Computed values

Ti<sub>2</sub>NbN<sub>3</sub> [I4/mmm] by PBEsol => formation energy -1.67 eV per atom
T2-MgAl2C2 [P-3m1], neutral Mg-on-Al antisite, 30-atom cell, from the pure elements by PET-OMat-S (machine-learned potential) => formation enthalpy 1.77 eV
Y<sub>3</sub>Ag<sub>3</sub>Pb<sub>2</sub>Si [P-62m] by PET-MAD-S 1.6 (machine-learned potential) => volume 23.0 Å3/atom
(110) Heusler TiFe<sub>2</sub>Sn surface [Fm-3m], 8.4 Å film by PBE (remark: doubtful) => work function φ 4.32 eV
(010) TiPtNiAl<sub>3</sub> surface [Amm2], 3.9 Å film by EAM (force field) => specific surface energy 1.47 J/m2
ZrTi<sub>3</sub>O<sub>8</sub> [I-42m] by PBE => maximum phonon frequency at Γ (simulation cell) 770.8 cm-1
lead sulphide, freestanding sheet by optB88-vdW => E<sub>vac</sub> − E<sub>VBM</sub> 4.62 eV
SnGe [F-43m] by LDA => average DOS within approximately ±0.4 eV of the Fermi level 0.055 states/eV per atom, Hill shear modulus 32.68 GPa, Young's modulus E in the Hill approximation 81.94 GPa, Poisson's ratio ν<sub>H</sub> in the Hill approximation 0.254, longitudinal sound velocity v<sub>l</sub> (polycrystalline) 4.199 km s⁻¹, transverse sound velocity v<sub>t</sub> of the polycrystalline aggregate 2.412 km s⁻¹
tantalum disilicide [Fddd], neutral V<sub>Ta</sub> defect, 36-atom cell by PBE => mean radial shift ⟨Δr⟩ of the defect's first neighbours (negative if inward) -0.061 angstrom, maximum atomic displacement in the host lattice 0.223 angstrom
(110) BNbO<sub>4</sub> surface [I4<sub>1</sub>/amd], 8.7 Å film by HSE06@PBE => theoretical bandgap 4.86 eV
Ga<sub>2</sub>TeSe [P6<sub>3</sub>mc], freestanding sheet, 3 layers by LDA (remark: doubtful) => E<sub>vac</sub> − E<sub>VBM</sub> 5.65 eV
SnSSe [P3m1], freestanding sheet, 2 layers by HSE06@PBE => theoretical bandgap 1.43 eV; vs measured: SnSSe (alloy, P-3m1): band gap = 1.59 eV (nanostructure, diffuse reflectance)
RuAl<sub>2</sub>, (10-10) surface slab, about 15 Å thick ({211} on the underlying cubic axes), with Ge for the outermost Al by r²SCAN => work function φ 4.63 eV
gallium(II) sulfide [R-3m], freestanding sheet, 1 layer by LDA (remark: doubtful: it includes the strain energy of another functional's geometry) => formation energy -0.71 eV per atom
(11-20) Ge<sub>5</sub>SiC<sub>2</sub> surface [P3m1], 3.6 Å film by PBEsol => specific surface energy 0.59 J/m2
(010) LiBC<sub>5</sub> surface [Amm2], 11.5 Å film by PBEsol+D3 => E<sub>vac</sub> − E<sub>VBM</sub> 5.06 eV